Crystal & Symmetry & expt. & Functional & Remark & Volume [Å³/atom] \\
\hline
PbAuPt$_{2}$La$_{4}$ & Pmm2 & - & DFT (r2SCAN) & - & 28.0 \\
LaBaPSe & R3m & - & B3PW91 & - & 31.9 \\
As$_{4}$Te$_{3}$S$_{3}$ & Cm & - & rev-vdW-DF2 & - & 25.0 \\
HgNa$_{2}$GeS$_{4}$ & Fmm2 & - & DFT (r2SCAN) & - & 25.1 \\
Pb$_{2}$Cs$_{2}$I$_{3}$Br$_{3}$ & Pmc2$_{1}$ & - & PET-MAD-S 1.6 (machine-learned potential) & - & 42.6 \\
CuAgPbTe3 & P1 & - & DFT (r2SCAN) & - & 32.1 \\
Co$_{6}$USc$_{3}$Ge$_{2}$ & P3m1 & - & DFT (r2SCAN) & - & 13.9 \\
Hg$_{6}$Cd$_{4}$Se$_{4}$Te$_{5}$S & Pm & - & DFT (r2SCAN) & - & 31.9 \\
FeCo4Ni8 & C2/m & - & DFT (r2SCAN) & - & 10.7 \\
InRh$_{2}$Pu$_{2}$ & P4/mbm & - & DFT (r2SCAN) & - & 21.4 \\
Ta$_{2}$Zr$_{4}$Si$_{5}$ & C2/m & - & MACE-MPA-0 (machine-learned potential) & - & 19.4 \\
Al$_{2}$AgCuO$_{4}$ & P2/m & - & DFT (r2SCAN) & - & 10.4 \\
Mg$_{3}$Ca & P6$_{3}$/mmc & - & DFT-PBEsol & - & 26.3 \\
Bi$_{2}$IrSc$_{4}$ & I4/mcm & - & DFT (r2SCAN) & - & 24.5 \\
AgBi2S3F & P21/m & - & DFT (r2SCAN) & - & 21.8 \\
α-copper(I) tetrabromoaluminate & P$\bar{4}$2c & volume 29.04 Å³/atom (293 K, diffraction) & hybrid DFT (HSE06) & - & 31.3 \\
PdNbTa & P4/nmm & - & DFT (r2SCAN) & - & 16.9 \\
Ga$_{6}$Nb$_{12}$B$_{5}$C & P$\bar{3}$1m & - & DFT-PBEsol & - & 14.7 \\
ZnLa$_{8}$ & I4/mmm & - & DFT-PBEsol & - & 31.2 \\
Na$_{2}$K$_{3}$RbAs$_{2}$ & P3m1 & - & DFT-PBEsol & - & 32.6 \\
Mg$_{5}$CaAs$_{4}$ & P$\bar{3}$m1 & - & PET-OMAD-S (machine-learned potential) & - & 21.9 \\
Zn$_{6}$S$_{2}$SeTe$_{3}$ & Cm & - & OFR2 & - & 23.8 \\
Ru$_{5}$CrSi$_{4}$ & P4/mmm & - & PET-OMat-S (machine-learned potential) & not the ground state & 12.7 \\
Cs2CeI3Br3 & P1 & - & DFT (r2SCAN) & - & 43.6 \\